DFT results

SrCaSc2P2O2 (Pm) was studied in N12, where its formation energy equals -2.0 eV per atom.

Within SevenNet-l3i5 (machine-learned potential), SrZrPd2 (P4/mmm) is found to have a formation energy of -0.6 eV per atom.

In2Al2NSb3 (R3m) was studied in r2SCAN, where its formation energy equals 0.0 eV per atom.

Within TM, BaGaPO (P3m1) is found to have a formation energy of -1.6 eV per atom.

NiLi7 (Fm-3m) was studied in r2SCAN, where its formation energy equals 0.1 eV per atom.

Within optB86b-vdW, ZnCdSSe (Cm) (remark: doubtful: it includes the strain energy of another functional's geometry) is found to have a formation energy of -0.7 eV per atom.

Na3TiF7 (R3m) was studied in PET-MAD-S 1.6+D3(BJ) (machine-learned potential), where its formation energy equals -3.4 eV per atom.

Mg2Hg2SeTe3 (P-4m2) was studied in PBEsol, where its formation energy equals -0.5 eV per atom.

Within HSE06, Hf3ZrCN3 (Pmm2) (remark: doubtful: it includes the strain energy of another functional's geometry) is found to have a formation energy of -1.6 eV per atom.

Within MS-B86bl, MnP-type NiSi (Pnma) (remark: doubtful: it includes the strain energy of another functional's geometry) is found to have a formation energy of -0.5 eV per atom. As measured, it has a formation enthalpy of -86.3 kJ/mol.

Zr2Hf3Ir (R-3m) was studied in optB88-vdW (remark: doubtful: it includes the strain energy of another functional's geometry), where its formation energy equals -0.4 eV per atom.

Y2CuAu (Fm-3m) was studied in PET-OMat-S (machine-learned potential), where its formation energy equals -0.6 eV per atom.

LaScGe2O7 (C2) was studied in HSE06, where its formation energy equals -2.7 eV per atom.

Within vdW-DF-cx, BaCdO2 (P3_121) (remark: doubtful: it includes the strain energy of another functional's geometry) is found to have a formation energy of -1.9 eV per atom.

CaZr2Ir2 (I4/mmm) was studied in PET-OMAD-S (machine-learned potential), where its formation energy equals -0.7 eV per atom.

BiScO3 (R3c) was studied in MACE-MPA-0 (machine-learned potential), where its formation energy equals -2.5 eV per atom.

Within r2SCAN+SOC, Sb2AlNAs2 (P3m1) is found to have a formation energy of 0.3 eV per atom.

Within SG4, BaPdInAl2 (I4mm) is found to have a formation energy of -0.5 eV per atom.

Within PBEsol, Hf2TaN2 (R-3m) is found to have a formation energy of -1.3 eV per atom.

Within AM05, B2PBi (R3m) is found to have a formation energy of 0.4 eV per atom.

Within LDA, Cd3SSeTe (P3m1) (remark: doubtful: it includes the strain energy of another functional's geometry) is found to have a formation energy of -0.4 eV per atom.

CaZn2TeO6 (R3) was studied in r2SCAN, where its formation energy equals -1.8 eV per atom.

Ca3SeC3 (Cmmm) was studied in PET-MAD-S 1.6+D3(BJ) (machine-learned potential), where its formation energy equals -0.8 eV per atom.

SbSeI (P6_3mc) was studied in HSE06+D3(BJ), where its formation energy equals -0.5 eV per atom. Experiment gives SbSeI (Pnma) a formation enthalpy of -22.3 kcal/mol (vapour pressure measurement).